First-principles data

Cs2BiReO6 in C2/c, no. 15; r2SCAN; volume: 25.1 Å³/atom
Ti2Ni3Pd3 in P63/mmc; r2SCAN; volume: 13.2 Å³/atom
Lu3Al in P-62m, no. 189; PBE; volume: 26.4 Å³/atom
2H-TaTe2; r2SCAN; volume: 29.1 Å³/atom; vs measured: TaTe2 (C2/m): volume = 26.32 Å³/atom (diffraction)
Nd2W2O7(TeO3)2 in P-1; r2SCAN; volume: 14.0 Å³/atom; vs measured: volume = 13.75 Å³/atom (293 K, diffraction)
CaPd7H2 in Fm-3m, no. 225; r2SCAN; volume: 13.1 Å³/atom
Sr3Pb5TeBr14 in Imm2, no. 44; HSE06+D3; volume: 29.8 Å³/atom
SrP3 in C2/m, no. 12; r2SCAN; volume: 22.4 Å³/atom